| formula | space group | theory | volume by the RPA [Å³ per atom] | experiment |
|---|---|---|---|---|
| tetragonal Cs2AlHF4 | P4/mmm | the RPA on the volume (on PBEsol's orbitals) | 20.70 | - |
| orthorhombic KLi2F3 | Immm | the RPA on the volume (on PBEsol's orbitals) | 11.49 | - |
| Li7Si2O6(AsO4) | Cm | the RPA on the volume (on PBEsol's orbitals) | 10.04 | - |
| tetragonal Tl2PdCl4F2 | I4/mmm | the RPA on the volume (on PBEsol's orbitals) | 23.95 | - |
| cubic MgPo | F-43m | the RPA on the volume (on PBEsol's orbitals) | 35.99 | - |
| zinc blende ZnSe | F-43m | the RPA on the volume (on PBEsol's orbitals) | 22.78 | volume 22.76 Å³/atom (diffraction) |
| monoclinic SrCaNCl | P21/m | the RPA on the volume (on PBEsol's orbitals) | 20.90 | - |
| monoclinic CsIn5S8 | C2/m | the RPA on the volume (on PBEsol's orbitals) | 23.86 | - |
| tetragonal Zn2BeMoN4 | I-4 | the RPA on the volume (on PBEsol's orbitals) | 11.00 | - |
| Li4GeO4 | P-1 | the RPA on the volume (on PBEsol's orbitals) | 9.82 | Li4GeO4 (Cmcm): volume 9.60 Å³/atom (diffraction) |
| rhombohedral NaLi4NBr2 | R-3m | the RPA on the volume (on PBEsol's orbitals) | 16.33 | - |
| orthorhombic FrCsPdBr4 | Pmmm | the RPA on the volume (on PBEsol's orbitals) | 41.89 | - |